First-principles data

In the lab, Ca1 O4 S1 (Cmcm) shows a formation enthalpy of -2.4773 eV/atom (298 K, insoluble form).
Task: estimate the DFT (PBE) result for Ca1 O4 S1 (space group Cmcm, No. 63).
Answer: ΔE$_{f}$ -2.18 eV per atom

Task: estimate the r2SCAN+rVV10 result for Eu1 O4 Si1 Sr1 (space group P$\bar{3}$m1, No. 164).
Answer: ΔE$_{f}$ -3.21 eV per atom

Q: What does r2SCAN+U give for rosiaite-type SrSb$_{2}$O$_{6}$?
A: The ΔE$_{f}$ is -2.18 eV per atom.

Q: What does r2SCAN meta-GGA give for BeZn2As2 (space group P-4m2)?
A: The ΔE$_{f}$ is -0.12 eV per atom.

Task: estimate the DFT (PBE) result for Ag1 F4 (space group I4/mmm, No. 139).
Answer: ΔE$_{f}$ -0.78 eV per atom

Q: What does r2SCAN meta-GGA give for Nb1 O4 Sc1 (space group I4$_{1}$/a, No. 88) (spin-unpolarized)?
A: The ΔE$_{f}$ is -3.33 eV per atom.

Q: What does r2SCAN+rVV10 give for Ge1 Lu1 Se3 (space group R$\bar{3}$, No. 148)?
A: The ΔE$_{f}$ is -1.17 eV per atom.

Q: What does r2SCAN+rVV10 give for Cl16 Ti6 Y1 (space group P$\bar{3}$m1, No. 164)?
A: The ΔE$_{f}$ is -2.00 eV per atom.

Task: estimate the r2SCAN+D3 result for Ca(OH)$_{2}$·3H$_{2}$O (space group P1, No. 1).
Answer: ΔE$_{f}$ -1.39 eV per atom

Q: What does r2SCAN meta-GGA give for double perovskite Sr$_{2}$YbNbO$_{6}$?
A: The ΔE$_{f}$ is -3.29 eV per atom.

Task: estimate the r2SCAN meta-GGA result for Cu1 F6 Rb2 (space group I4/mmm, No. 139).
Answer: ΔE$_{f}$ -2.21 eV per atom

Task: estimate the r2SCAN+U result for Ca3 Co5 O10 (space group P1, No. 1).
Answer: ΔE$_{f}$ -1.89 eV per atom

Task: estimate the r2SCAN meta-GGA result for Mo3 O8 (space group Cmmm, No. 65).
Answer: ΔE$_{f}$ -2.08 eV per atom

Task: estimate the r2SCAN meta-GGA result for Fe2 H6 Y1 (space group F$\bar{4}$3m, No. 216).
Answer: ΔE$_{f}$ -0.24 eV per atom

When GaSe (P-6m2) is measured, the formation enthalpy is -159 kJ/mol (298 K).
Task: estimate the DFT (PBE) result for GaSe (space group P63mc).
Answer: ΔE$_{f}$ -0.59 eV per atom

Q: What does r2SCAN+rVV10 give for Co1 Mn1 P8 (space group C2, No. 5)?
A: The ΔE$_{f}$ is -0.34 eV per atom.

Task: estimate the r2SCAN meta-GGA result for Ti3 Tl1 (space group Pm$\bar{3}$m, No. 221).
Answer: ΔE$_{f}$ -0.07 eV per atom

Q: What does r2SCAN meta-GGA give for Fe2 K1 O4 Rb1 (space group F$\bar{4}$3m, No. 216)?
A: The ΔE$_{f}$ is -1.68 eV per atom.

Task: estimate the r2SCAN+U result for Cu1 F6 K1 Ni1 (space group P4/nmm, No. 129).
Answer: ΔE$_{f}$ -2.21 eV per atom

Task: estimate the DFT (PBE) result for Li5 N4 Ni2 Sr2 (space group I4/mmm, No. 139).
Answer: ΔE$_{f}$ -0.43 eV per atom

Q: What does DFT (PBE) give for As1 Ni1 Ti2 (space group Pmn2$_{1}$, No. 31)?
A: The ΔE$_{f}$ is -0.68 eV per atom.

Task: estimate the r2SCAN+rVV10 result for Ba2CrSbO6 (space group P-6m2).
Answer: ΔE$_{f}$ -2.58 eV per atom

Q: What does PBE+U give for Mn1 O6 V5 (space group C2/m, No. 12)?
A: The ΔE$_{f}$ is -2.05 eV per atom.

Task: estimate the r2SCAN+U result for Ag3 F14 V2 (space group P$\bar{1}$, No. 2).
Answer: ΔE$_{f}$ -2.25 eV per atom